* Cr3Si4As2 (C222): PET-OMat-S (machine-learned potential) (remark: without LO-TO splitting) highest-frequency Γ mode without LO–TO splitting 424 cm^-1
* MoGe (P213): DFT-PBE lattice parameter a 5.000 Å, crystallographic density D_x 8.955 g cm⁻³, average distance from each atom to its closest neighbor 2.508 Å, minimum first-shell coordination distance d_min of Ge 2.508 Å, maximum distance from Ge to its first-shell neighbors 3.087 Å
* InGa3N3As (P3m1): DFT (LDA) calculated energy band gap 0.00 eV
* InGaN2 (P-4m2), -2% biaxial strain in the (001) plane: GFN1-xTB (tight binding) (remark: without LO-TO splitting) highest-frequency Γ mode without LO–TO splitting 450 cm^-1
* TiWS3Se (P3m1): GFN1-xTB (tight binding) frequency of the lowest Γ-point optical mode (negative values denote imaginary frequencies) 17.74 cm^-1
* niobium monophosphide (I41md), under biaxial strain of +1.6% in the (001) plane: DFT-PBEsol calculated energy band gap 0.00 eV; vs experimental value: unstrained NbP (I41md): band gap = 0 eV (a metal, no gap)
* Ge2SSe (Pm), biaxially strained by +3% in the (001) plane, cell otherwise fixed: HSE06@PBE calculated energy band gap 1.72 eV; vs experimental value: unstrained Ge2SSe (alloy, Pnma): band gap = 1.38 eV (polarised absorption and photoreflectance)
* InGa2PSb2 (Imm2), +0.8% [100] uniaxial strain: DFT-PBEsol maximum distance from In to its first-shell neighbors 2.774 Å, mean ε_trans -0.199 %
* silicon(IV) oxide (I41/amd): SCAN calculated energy band gap 6.93 eV; vs experimental value: SiO2 (phase not stated): band gap = 9.0 eV (300 K)
* RbKHgO2 (I4mm): DFT-PBE (remark: without LO-TO splitting) highest-frequency Γ mode without LO–TO splitting 589 cm^-1
* Sn2Ge2Se5S3, two-dimensional crystal: DFT-PBEsol lattice parameter a 7.264 Å, cell length b 12.58 Å, average distance from each atom to its closest neighbor 2.509 Å, z_max − z_min of the atomic positions 3.118 Å, minimum first-shell coordination distance d_min of S 2.425 Å, maximum distance from S to its first-shell neighbors 2.577 Å
* Si2GeO6 (C2): HSE06@PBE calculated energy band gap 6.69 eV
* CaHgSnSe3 (P-6): DFT-PBE hole conductivity effective mass (directional harmonic mean) 0.754 mₑ
* tungsten(IV) sulfide (P63/mmc), +1% [11-20] uniaxial strain: DFT (LDA) average volume per atom 17.1 Å³/atom; vs experimental value: unstrained WS2 (P63/mmc): volume = 17.68 Å³/atom (diffraction)
* Zn2SSe (R3m): PET-OMAD-S (machine-learned potential) average volume per atom 20.8 Å³/atom
* TiW2NbO8 (P2/m), under biaxial strain of +3% in the (010) plane: DFT-r2SCAN calculated energy band gap 0.00 eV